Calculated properties

crystal  space group  experimental value  theory  result
orthorhombic La$_{3}$LuSe$_{6}$  Pnnm, #58  a = 14.62, b = 17.574, c = 4.154 Å (193 K, diffraction, on the paper's own axes)  r2SCAN meta-GGA  cell parameter a 14.762 angstrom; b 17.763 angstrom; lattice constant c 4.185 angstrom
cubic BaTiO$_{3}$  -  a = 4.009 Å (cubic perovskite, above the Curie point)  HSE06+D3  cell parameter a 3.942 angstrom
monoclinic KB$_{3}$O$_{5}$  P2$_{1}$/c, #14  -  vdW-DF3-opt2  cell parameter a 9.233 angstrom; b 6.654 angstrom; lattice constant c 21.039 angstrom; unit cell parameter beta 94.71 degrees
chalcopyrite CuGaSe$_{2}$  -  a = 5.618, c = 11.01 Å (chalcopyrite, 298 K)  BLYP  cell parameter a 5.797 angstrom; lattice constant c 11.508 angstrom
hexagonal La$_{2}$O$_{2}$S  P$\bar{3}$m1, #164  a = 4.051, c = 6.943 Å (hexagonal)  vdW-DF3-opt2  cell parameter a 4.037 angstrom; lattice constant c 6.914 angstrom
hexagonal YSi$_{2}$  -  a = 3.83, c = 4.14 Å (diffraction)  vdW-DF-cx  cell parameter a 4.080 angstrom; lattice constant c 3.906 angstrom
tetragonal Nb$_{5}$Ge$_{3}$  -  a = 10.148, c = 5.152 Å (α, Mo5Si3 type)  HSE06 hybrid DFT  cell parameter a 10.155 angstrom; lattice constant c 5.111 angstrom
double perovskite Cs2NaFeCl6  Fm-3m  a = 10.34 Å (295 K, powder X-ray diffraction)  PBE0  cell parameter a 10.438 angstrom